First-principles data

compound & symmetry & case & theory & remark & cell volume per atom [A^3/atom] & observed \\
\hline
SnReS$_{4}$ & Pmma, orthorhombic & - & PBEsol & doubtful: the cells may differ in a second way, such as a distortion that only some of them made, so their differences needn't come from the stated change & 19.6 & - \\
Sc$_{4}$RhPt$_{2}$Pd & R$\bar{3}$m, rhombohedral & - & PBEsol & - & 17.1 & - \\
Lu$_{2}$C & P$\bar{3}$m1, trigonal & - & LDA & - & 19.4 & - \\
InAlAsSb & P4/mmm & - & PET-MAD-S 1.6 (machine-learned potential) & - & 23.4 & - \\
9R-ZnS & R3m, rhombohedral & - & PBEsol & - & 19.2 & ZnS (P63mc): volume 19.81 Å³/atom (diffraction) \\
Ge2Sb2Se5 & Cm & +1.5% uniaxial strain along [100] & SevenNet-l3i5 (machine-learned potential) & - & 27.4 & - \\
Zn$_{7}$Al & Fm$\bar{3}$m, cubic & - & r²SCAN & - & 14.6 & - \\
SnCl$_{3}$Br & Pmn2$_{1}$, orthorhombic & at 0.5 gigapascals & rev-vdW-DF2 & - & 31.0 & - \\
Sc$_{3}$Zr$_{2}$Co$_{2}$ & C2/m, monoclinic & at 12 gigapascals & PBEsol & - & 16.8 & - \\
Co$_{2}$HfSi$_{2}$ & I4/mmm, tetragonal & - & PBEsol & - & 13.0 & - \\
ScNiGa & P$\bar{6}$2m, hexagonal & - & PBEsol & - & 15.1 & - \\
AuIn2 & Pnma & -0.8% biaxial strain in the (100) plane & PET-OMat-S (machine-learned potential) & - & 23.5 & unstrained AuIn2 (Fm-3m): volume 22.91 Å³/atom (diffraction) \\
Mg$_{2}$AgAl & P6$_{3}$/mmc, hexagonal & - & LDA & - & 18.5 & - \\
ordered Zn$_{0.5}$Hg$_{0.5}$S$_{0.75}$Te$_{0.25}$ & Pmmm, orthorhombic & - & SevenNet-l3i5 (machine-learned potential) & - & 21.6 & - \\
KN$_{3}$ & R$\bar{3}$m, rhombohedral & - & PBEsol & - & 20.2 & KN3 (I4/mcm): volume 16.62 Å³/atom (diffraction) \\
Pd2CuSn & P4/mmm & - & r²SCAN & - & 15.4 & - \\